Simulation summary

According to rSCAN, a phosphorus substitutional on carbon in Zr2HfCN2 [P3m1] (25% P) has a D(E) averaged from about 0.4 eV below to about 0.4 eV above EF of 0.291 states/eV per atom. At the DFT-PBEsol level, B substituting for C (next to 3 Mo and 3 Zr) in Zr3MoC4 [R-3m] (6.25% B) shows a D(E) averaged from about 0.4 eV below to about 0.4 eV above EF of 0.269 states/eV per atom. At the DFT-PBE level, a cobalt substitutional on indium in indite (iron thioindate) (12.5% Co) shows a D(E) averaged from about 0.4 eV below to about 0.4 eV above EF of 0.420 states/eV per atom, a spin polarization near the Fermi level of -82.07 %, a total spin moment per cell of 16 Bohr magnetons and a largest single-site spin moment (m_max) of 3.279 Bohr magnetons. At the DFT-PBE level, In5AlN3P3 [P31m] shows a D(E) averaged from about 0.4 eV below to about 0.4 eV above EF of 0.143 states/eV per atom and a mixing energy relative to Al2NP and In2NP in the P3m1 structure of 24.82 meV atom⁻¹. At the GFN1-xTB (tight binding) level, neutral copper at an interstitial site in Si5C [I-4m2] (30-atom cell) shows a D(E) averaged from about 0.4 eV below to about 0.4 eV above EF of 0.241 states/eV per atom. According to rSCAN, a bismuth substitutional on silicon (next to 3 Mo, 5 Si and 2 W) in ordered W0.5Mo0.5Si2 [P2_1/m] (12.5% Bi) has a D(E) averaged from about 0.4 eV below to about 0.4 eV above EF of 0.228 states/eV per atom. According to DFT-PBEsol, RhPtAl2 [P4/mmm] (under -2.25% of biaxial strain in the (001) plane) has a D(E) averaged from about 0.4 eV below to about 0.4 eV above EF of 0.482 states/eV per atom. At the DFT-r2SCAN level, a sulfur substitutional on arsenic in Cu4SrAs2 [R-3m] (12.5% S) shows a D(E) averaged from about 0.4 eV below to about 0.4 eV above EF of 0.211 states/eV per atom. According to DFT-PBEsol, MoZr2HfB8 [Pmmm] has a D(E) averaged from about 0.4 eV below to about 0.4 eV above EF of 0.241 states/eV per atom. According to DFT-PBEsol, ordered Si1.5Ge0.5C [P2_1] has a D(E) averaged from about 0.4 eV below to about 0.4 eV above EF of 0.177 states/eV per atom. According to rVV10, an aluminum substitutional on indium (next to 8 In, 2 Sr and 2 Zr) in In6ZrSr [P4/mmm] (16.7% Al) has a D(E) averaged from about 0.4 eV below to about 0.4 eV above EF of 0.493 states/eV per atom. At the optB86b-vdW level, As substituting for Si in HfCoNiSi2 [I-4m2] (1 in 10) shows a D(E) averaged from about 0.4 eV below to about 0.4 eV above EF of 0.620 states/eV per atom, a spin polarization near the Fermi level of -2.47 %, a total spin moment per cell of 3.329 Bohr magnetons and a largest single-site spin moment (m_max) of 0.458 Bohr magnetons. According to r2SCAN+SOC, neutral antisite gallium on the boron sublattice (site 2 of 5) in GaAlLu2B8 [Amm2] (24-atom cell) has a D(E) averaged from about 0.4 eV below to about 0.4 eV above EF of 0.131 states/eV per atom. According to DFT-r2SCAN, neutral antisite sulfur on the molybdenum sublattice in ReMoS2Te2 [Imm2] (24-atom cell) has a D(E) averaged from about 0.4 eV below to about 0.4 eV above EF of 0.382 states/eV per atom. At the DFT-PBE level, the neutral niobium self-interstitial in AlNb2C MAX phase [P6_3/mmc] (32-atom cell) shows a D(E) averaged from about 0.4 eV below to about 0.4 eV above EF of 0.394 states/eV per atom. At the r2SCAN+SOC level, Pt substituting for Pd in ThPd2Si2 [I4/mmm] (1 in 10) shows a D(E) averaged from about 0.4 eV below to about 0.4 eV above EF of 0.448 states/eV per atom. According to SCAN, Pt2GeSi [Pmn21] has a D(E) averaged from about 0.4 eV below to about 0.4 eV above EF of 0.240 states/eV per atom. At the DFT (LDA) level, a neutral tantalum-site vacancy (site 1 of 2) in Ta3CaSr2O9 [P4/mmm] (30-atom cell) shows a D(E) averaged from about 0.4 eV below to about 0.4 eV above EF of 0.074 states/eV per atom. According to WC, Co2B [I4/mcm] has a D(E) averaged from about 0.4 eV below to about 0.4 eV above EF of 1.067 states/eV per atom, a spin polarization near the Fermi level of -44.67 % and a largest single-site spin moment (m_max) of 0.881 Bohr magnetons. Experiment gives it an ordered moment of 0.8 μB (tetragonal CuAl2-type, for Co). According to PBE+D3(BJ), a neutral selenium-site vacancy (next to 2 Mo and 1 Ta) in Mo2WTaSe8 [Pmm2] (24-atom cell) has a D(E) averaged from about 0.4 eV below to about 0.4 eV above EF of 0.234 states/eV per atom. According to DFT-PBE, an antimony substitutional on sulfur in WNbS2Se2 [P-6m2] (25% Sb) has a D(E) averaged from about 0.4 eV below to about 0.4 eV above EF of 0.381 states/eV per atom. At the DFT-r2SCAN level, Al substituting for Sn in Heusler TiCo2Sn [Fm-3m] (1 in 8) shows a D(E) averaged from about 0.4 eV below to about 0.4 eV above EF of 0.282 states/eV per atom, a spin polarization near the Fermi level of 73.77 %, a total spin moment per cell of 15 Bohr magnetons and a largest single-site spin moment (m_max) of 1.198 Bohr magnetons. According to r2SCAN+rVV10, neutral antisite molybdenum on the tantalum sublattice in Mo2WTa [Fm-3m] (32-atom cell) has a D(E) averaged from about 0.4 eV below to about 0.4 eV above EF of 0.449 states/eV per atom. At the PW91 level, copper [Fm-3m] shows a D(E) averaged from about 0.4 eV below to about 0.4 eV above EF of 0.280 states/eV per atom.